DFT results

AsCa<sub>2</sub>Ge<sub>3</sub>Ni<sub>4</sub> in #99 by r²SCAN → V/N 16.3 Å3/atom
LiMg2TcN4 in Pmn21 by r²SCAN → V/N 12.5 Å3/atom
As<sub>2</sub>Ba<sub>6</sub>Br<sub>3</sub>Rh in #12 by r2SCAN+rVV10 → V/N 36.7 Å3/atom
BaLa<sub>2</sub>Si<sub>6</sub> in #191 by r²SCAN → V/N 22.8 Å3/atom
LiCa2TcN4 in Pmn21 by r²SCAN → V/N 15.3 Å3/atom
LaP<sub>2</sub>Pd<sub>2</sub>Sr in #194 by r²SCAN → V/N 21.6 Å3/atom
MgGa2HfO6 in R3 by r²SCAN → V/N 10.5 Å3/atom
SrNiAl2 in Cmcm by r²SCAN → V/N 20.9 Å3/atom
AgMg<sub>3</sub>Y in #11 by r²SCAN → V/N 23.4 Å3/atom
RbDyMgTe3 in Cmcm by r2SCAN+rVV10 → V/N 35.1 Å3/atom
RbTi2Cl6 in C2/m by r2SCAN+U+rVV10 → V/N 28.7 Å3/atom
AgHg2AsO4 in Pbam by r²SCAN → V/N 16.6 Å3/atom; vs experiment: volume 16.38 Å³/atom (diffraction)
Cd<sub>3</sub>Cl<sub>8</sub>In<sub>2</sub> in #12 by r2SCAN+rVV10 → V/N 29.1 Å3/atom
LaSi<sub>6</sub>Y<sub>2</sub> in #191 by r²SCAN → V/N 20.0 Å3/atom
AgLa<sub>12</sub>Ni<sub>6</sub> in #204 by r²SCAN → V/N 27.5 Å3/atom
I<sub>4</sub>MgMn in #166 by r2SCAN+U+rVV10 → V/N 34.1 Å3/atom
Ge<sub>3</sub>IrLa in #107 by r²SCAN → V/N 20.0 Å3/atom
AgCl<sub>6</sub>CrNa in #5 by r2SCAN+U → V/N 24.1 Å3/atom
Au<sub>3</sub>La<sub>3</sub>Pt<sub>2</sub> in #63 by r²SCAN → V/N 24.2 Å3/atom
BaNi<sub>2</sub>S<sub>3</sub> in #92 by r²SCAN → V/N 21.0 Å3/atom
Ta4GeC2As in P-6m2 by r²SCAN → V/N 14.2 Å3/atom
LiO<sub>15</sub>Ta<sub>6</sub> in #26 by r²SCAN → V/N 13.3 Å3/atom
Sc2Pd4GaAl in P-3m1 by r²SCAN → V/N 17.0 Å3/atom
Ir<sub>4</sub>Sn<sub>6</sub>Y in #121 by r²SCAN → V/N 21.5 Å3/atom